First-principles data

Q: What does PBE give for TaWS2Se2 in P3m1?
A: The calculated bandgap is 0.00 eV.

Q: What does HSE06@PBE give for BaLaBiCl8 in C2?
A: The calculated bandgap is 4.48 eV.

Task: estimate the LDA result for CaZn2Sb2 in P-3m1 (at 6 GPa).
Answer: calculated bandgap 0.00 eV
When CaZn2Sb2 (P-3m1) at ambient pressure is measured, the band gap is 0.26 eV (polycrystal, thermal gap from the Seebeck maximum).

Task: estimate the PBEsol result for In2AsSb in P3m1 (on the lattice of Ga2AsSb).
Answer: calculated bandgap 0.00 eV
Experimentally, InAs0.50Sb0.50 (alloy, zinc blende, F-43m) has a band gap of 0.11 eV (film, 5 K, magneto-infrared transmission).